DFT results

Calculations on a sheet of W3S4Se2 with DFT-HSE06 yield a theoretical band gap of 2.42 eV.

With HSE06@PBE, we obtain for ordered Mg$_{0.5}$Cd$_{0.5}$S$_{0.5}$Se$_{0.5}$ (Pmm2, no. 25) a theoretical smallest direct gap of 2.398 eV.

With SevenNet-0 (machine-learned potential), we obtain for HfWTi$_{2}$C$_{4}$ (C2/m, no. 12) a shear modulus (Hill average) of 108.3 GPa, a Young's modulus (Hill average) of 286.1 GPa, a Poisson's ratio (Hill average) of 0.321, a longitudinal speed of sound in a polycrystal of 6.510 km/s, a transverse speed of sound in a polycrystal of 3.341 km/s and an elastic Debye temperature of 503.5 K.

With MACE-MPA-0 (machine-learned potential), we obtain for Ta$_{3}$SbO$_{10}$ (Pmm2, no. 25) a volume of 14.2 Å³ per atom.

With PET-MAD-S 1.6 (machine-learned potential), we obtain for Ga3Al2Sb2As3 (Imm2) (remark: without LO-TO splitting) a top optical phonon of 359 cm⁻¹.

With DFT-r2SCAN, we obtain for Ni$_{2}$Ga$_{2}$N (P4/mmm, no. 123) (fixed Ni$_{2}$Fe$_{2}$N cell) a density of states within about 0.2 eV of the Fermi level of 0.307 states/eV per atom and a largest spin moment on one atom of 0.000 μB.

With DFT-PBE, we obtain for ordered Sn$_{0.25}$Ge$_{0.125}$Si$_{0.625}$ (Cm, no. 8) ([100] axis strained uniaxially by +2%) a theoretical band gap of 0.00 eV.

Experiment gives Cu3AsS4 (Pmn21) a = 7.426, b = 6.452, c = 6.163 Å (diffraction, on the paper's own axes). Experiment gives unstrained Cu3AsS4 (enargite, Pmn21) a density of 4.5 g/cm³. Calculations on Cu$_{3}$AsS$_{4}$ (Pmn2$_{1}$, no. 31) (-1% equibiaxial strain in (001)) with DFT-PBE yield a lattice constant a of 7.409 Å, a lattice constant b of 6.431 Å, a lattice constant c of 6.237 Å, a density of 4.401 g/cm³, a mean distance to the nearest neighbour of 2.282 Å and a shortest distance from Cu to its first shell of neighbours of 2.283 Å.

Calculations on ordered In$_{0.25}$Al$_{0.75}$As (P$\bar{4}$3m, no. 215) ([001] axis strained uniaxially by +0.75%) with GLLB-SC yield a hole mass (harmonic mean over directions) of 0.243 m_e.

With MACE-MPA-0 (machine-learned potential), we obtain for Ga3Al4P4As3 (R3m) a shear modulus (Hill average) of 40.51 GPa, a Young's modulus (Hill average) of 104.9 GPa, an elastic constant C11 of 149.4 GPa, an elastic constant C12 of 59.36 GPa, an elastic constant C13 of 48.46 GPa and an elastic constant C33 of 153.3 GPa.

With Stillinger-Weber (force field), we obtain for ordered Cd$_{0.25}$Zn$_{0.75}$Se$_{0.75}$Te$_{0.25}$ (Cm, no. 8) (under uniaxial strain of -3.6% in the [010] direction, other dimensions fixed) an energy relative to the unstrained cell of 13.02 meV/atom and a uniaxial stress, positive in tension of -4.648 GPa.

With DFT (LDA), we obtain for hexagonal Ge$_{2}$Bi$_{2}$Te$_{5}$ (P$\bar{3}$m1, no. 164) (-0.5% equibiaxial strain in (0001)) an energy relative to the unstrained cell of 0.405 meV/atom and a mean in-plane stress, positive in tension of -0.423 GPa.

With DFT-PBE, we obtain for cubic BaFeO$_{3}$ (Pm$\bar{3}$m, no. 221) (AFM, alternating (001) planes) a theoretical band gap of 0.00 eV.

Calculations on ZrReS$_{3}$Te (P3m1, no. 156) with SevenNet-0 (machine-learned potential) (remark: doubtful: it includes the strain energy of another functional's geometry) yield an energy of formation of -0.59 eV per atom.

With DFT-PBEsol, we obtain for LaScAl$_{2}$O$_{6}$ (Imm2, no. 44) (under 1.5 GPa pressure) (remark: without LO-TO splitting) a top optical phonon of 757 cm⁻¹.

Calculations on TaNbN (P4/nmm) with DFT-PBE yield a volume of 13.2 Å³ per atom.